formula & space group & system & expt. & method & remark & result \\
\hline
monoclinic chromium(II) sulfide & - & - & formation enthalpy = -155.65 kJ/mol (monoclinic, 298 K) & HSE & - & ΔE_f -1.03 eV/atom \\
CsSmGeSe4 & P212121, no. 19 & geometry from r2SCAN plus rVV10 nonlocal correlation & band gap = 2.2 eV (orthorhombic) & PBEsol with ACBN0's U's & 4f levels left out & computed bandgap energy 2.20 eV \\
SrSn2Se4 & Fdd2, no. 43 & - & - & r2SCAN+D3 & it relaxed far from the starting structure & computed E_g^dir 1.55 eV \\
hematite (iron(III) oxide) & - & - & band gap = 2.2 eV (hematite) & B3LYP & - & computed bandgap energy 3.34 eV \\
Ba3Zr2S7 & P42/mnm, no. 136 & - & a = 7.071, c = 25.418 Å (n=2 Ruddlesden-Popper, tetragonal, single crystal, 100 K, single-crystal X-ray diffraction) & rVV10 & - & lattice parameter a 7.159 Å; unit cell dimension c 25.482 Å \\
alpha-BiB3O6 & C2 & - & bulk modulus = 38 GPa (high-pressure powder XRD) & optB86b-vdW & - & B_0 47 GPa \\
chalcopyrite copper gallium sulfide & - & - & - & vdW-DF3-opt2 & - & elastic modulus C33 111 GPa; elastic modulus C44 49.1 GPa; elastic modulus C66 49.3 GPa \\
paratellurite (tellurium dioxide) & - & at the r2SCAN geometry & band gap = 3.58 eV (powder, 295 K, diffuse reflectance) & r2SCANh & - & computed bandgap energy 4.11 eV \\
cubic SrF2 & Fm-3m & - & zone-centre TO phonon = 221 cm⁻¹ (fluorite, single crystal, far-infrared reflectivity oscillator fit) & r2SCAN+D4 & - & Γ-point TO mode frequency 224 cm⁻¹ \\
cerium monosulfide & Fm-3m, no. 225 & - & bulk modulus = 82 GPa (static compression) & r2SCAN+rVV10 & - & B_0 78 GPa \\
Ta2AlC MAX phase & P63/mmc & - & shear modulus = 121 GPa (polycrystal, experiment), Young's modulus = 292 GPa (211 MAX phase), Poisson's ratio = 0.2 (211 MAX phase) & BLYP & - & aggregate shear modulus 109 GPa; E (polycrystalline average) 272 GPa; Poisson coefficient ν in the isotropic approximation 0.244; elastic modulus C11 305 GPa; elastic modulus C12 104 GPa; elastic modulus C13 121 GPa \\
LiCrGe2O6 & P21/c, no. 14 & - & volume = 10.79 Å³/atom (295 K, diffraction) & BEEF-vdW & - & cell volume per atom 11.3 Å³ per atom \\
potassium hexafluoroyttrate & P21/c, no. 14 & - & - & r2SCAN+rVV10 & - & frequency of the highest optical mode at Γ with LO–TO splitting 477 cm⁻¹ \\
columbite cobalt niobate & - & r2SCAN+U relaxed structure & - & HSE & on the structure from r²SCAN+U, of the electrons alone, at long wavelengths & refractive index 2.22; birefringence 0.117 \\
NaCl-type thulium arsenide & - & - & - & PBE+D3 & 4f levels left out & computed bandgap energy 0.00 eV \\
chalcopyrite CdGeP2 & I-42d & - & formation enthalpy = -97.2 kJ/mol & RPBE & - & ΔE_f -0.12 eV/atom \\
1T-titanium diselenide & P-3m1, no. 164 & - & C33 = 39 GPa, C44 = 14.3 GPa, C66 = 39 GPa (trigonal, single crystal, inelastic neutron scattering) & optB86b-vdW & - & elastic modulus C33 42.8 GPa; elastic modulus C44 16.7 GPa; elastic modulus C66 43.7 GPa \\
D019 yttrium trialuminide & P63/mmc, no. 194 & - & a = 6.276, c = 4.582 Å & GGA-PBE & - & lattice parameter a 6.317 Å; unit cell dimension c 4.573 Å \\
CsYZnSe3 & Cmcm, no. 63 & - & a = 4.141, b = 15.815, c = 10.928 Å (153 K, diffraction, on the paper's own axes) & BEEF-vdW & - & lattice parameter a 4.214 Å; cell parameter along the b axis 16.343 Å; unit cell dimension c 11.073 Å \\
Nd3Ni13B2 & P6/mmm, no. 191 & - & - & vdW-DF-cx & - & ΔE_f -0.39 eV/atom \\
Ga2SnGeS6 & Fdd2 & - & volume = 23.79 Å³/atom (298 K, diffraction) & r2SCAN+D4 & - & cell volume per atom 23.7 Å³ per atom \\
hexagonal Na3Sb & P63/mmc & - & formation enthalpy = -47.2 kcal/mol (Na3Bi type, 298 K) & GGA-PBE & - & ΔE_f -0.44 eV/atom \\
rubidium metaborate & R-3c, no. 167 & - & formation enthalpy = -971 kJ/mol (298 K) & MS2 & - & ΔE_f -2.31 eV/atom \\
PbCrO4 & P21/c & - & bulk modulus = 57 GPa (powder, 295 K, X-ray diffraction in a diamond cell) & r2SCANh & - & B_0 47 GPa \\